Simulation summary

Calculations on C5BCl2MnO5 (space group Fdd2) (external pressure of 2 GPa) with r2SCAN+rVV10 yield an electron band mass of 1.98 m_0. Calculations on Pt3Ag5 (space group P4/mmm) with r²SCAN yield a formation energy from the elements of 0.00 eV per atom. Calculations on rubidium hexafluoromanganate(IV) (Rb2MnF6) (space group P63mc) (ferromagnetic order) with LDA+U yield a maximum site-projected spin moment of 2.877 Bohr magnetons. Calculations on HfZrPt2AlBi (space group I-4) (-1% [001] uniaxial strain) with r²SCAN yield a hole eff. mass (directional harmonic avg.) of 0.676 m_0, an energy relative to the unstrained structure of 0.998 meV/atom and a uniaxial stress σ (positive in tension) of -1.501 GPa. With mTASK, we obtain for alpha-nitrogen (space group Pa-3) (remark: doubtful: the result may owe much to the strain of another method's geometry) a calculated smallest direct gap of 9.821 eV. Measurements on N2 (Pa-3) find an optical gap of 8.5 eV (film, 6 K, VUV absorption). With r²SCAN, we obtain for ScCr2B6 (space group P6/mmm) a DOS within ~0.4 eV of E_F of 0.365 states/eV per atom, a spin polarisation in the vicinity of the Fermi level of 53.15 %, a G_H of 202.9 GPa, an isotropic Young's modulus in the Voigt–Reuss–Hill (VRH) scheme of 461.6 GPa, an elastic constant C11 of 565.7 GPa and an elastic constant C12 of 83.10 GPa. With r2SCAN+rVV10, we obtain for molybdic oxide-II (space group P21/m) (+1.5% [100] uniaxial strain) a volume per atom of 12.4 Å³ per atom. When unstrained MoO3 (Pnma) is measured, the volume is 12.68 Å³/atom (293 K, diffraction). Calculations on PdCu2Al (space group P4/mmm) with GGA-PBEsol yield a volume per atom of 12.8 Å³ per atom. With r²SCAN, we obtain for Mg2CdS2Te (space group Cmc21) ((001) plane strained biaxially by +4.5%, remaining dimensions unchanged) an energy relative to the unstrained structure of 35.29 meV/atom and a mean biaxial stress (tension positive) of 4.422 GPa. With r²SCAN, we obtain for In6AlAs2P5 (space group Cm) a volume per atom of 25.6 Å³ per atom. With MS1, we obtain for B2S2O9 (space group C2) (at 6 GPa) an electron band mass of 0.63 m_0. With PET-OMat-S (machine-learned potential), we obtain for La2Y3PdPt (space group P-1) (+1.5% biaxial strain in the (001) plane) an energy relative to the unstrained structure of 3.004 meV/atom and a mean biaxial stress (tension positive) of 1.094 GPa. With GGA-PBEsol, we obtain for La3NbO7 (space group Cmcm) a lowest optical phonon frequency at Γ (imaginary shown as negative) of -47.51 cm^-1, a ⟨ε_∞⟩ of 5.155 and a mean long-wavelength refractive index of 2.270. With r²SCAN, we obtain for zinc tantalate (ZnTa2O6) (space group C2) ((001) in-plane biaxial strain of +1.2%) a longest O–X distance (X = first-shell neighbor) of 2.168 Å and an ε_⊥ (normal to the (001) plane) of -1.059 %. Calculations on ordered Zr3Ga0.5Al0.5 (space group P-6m2) with vdW-DF-C09 (remark: doubtful: it includes the strain energy of another functional's geometry) yield a formation energy from the elements of -0.31 eV per atom. Calculations on potassium manganese chloride (KMnCl3) (space group Pm-3m) (external pressure of 1 GPa) with DD-r2SCANH yield a magnetization M of 0.00 μB per atom. Calculations on Nb3Au (space group P4/nmm) with PET-OMat-S (machine-learned potential) yield a formation energy from the elements of -0.09 eV per atom. With LDA, we obtain for Hf4C3Se (space group Cmmm) a calculated band gap E_g of 0.00 eV. With HSE03, we obtain for NaCaLaBr6 (space group P3) a calculated smallest direct gap of 4.856 eV. Calculations on Zr3Ir2RhIn3 (space group P-62m) with GGA-PBEsol yield a bulk modulus K of 158 GPa. With EAM (force field), we obtain for Co5Pd2 (space group C2/m) a G_H of 55.14 GPa, an isotropic Young's modulus in the Voigt–Reuss–Hill (VRH) scheme of 149.9 GPa, a polycrystalline Poisson's ratio ν (Hill average) of 0.359, a longitudinal wave velocity of the polycrystalline aggregate of 5.085 km s⁻¹, a shear sound speed (polycrystalline) of 2.383 km s⁻¹ and a θ_D from the mean sound velocity of 345.1 K. With PET-OMAD-S (machine-learned potential), we obtain for In3Ga4BSb8 (space group P3m1) an elastic constant C44 of 20.16 GPa, a polycrystalline Poisson's ratio ν (Hill average) of 0.295, a Vickers hardness (empirical model) of 3.423 GPa, a longitudinal wave velocity of the polycrystalline aggregate of 3.698 km s⁻¹, a shear sound speed (polycrystalline) of 1.995 km s⁻¹ and a θ_D from the mean sound velocity of 215.1 K. Calculations on V3GeN (space group Cmcm) with optB86b-vdW yield a DOS within ~0.2 eV of E_F of 0.776 states/eV per atom. Calculations on rubidium manganese trichloride (RbMnCl3) (space group Pm-3m) with revTPSS yield a hole eff. mass (directional harmonic avg.) of 1.209 m_0 and a maximum site-projected spin moment of 4.346 Bohr magnetons. In the lab, RbMnCl3 (phase not stated) shows an ordered moment of 4.2 μB (for Mn, 4.2 K, from (102) magnetic line, neutron diffraction).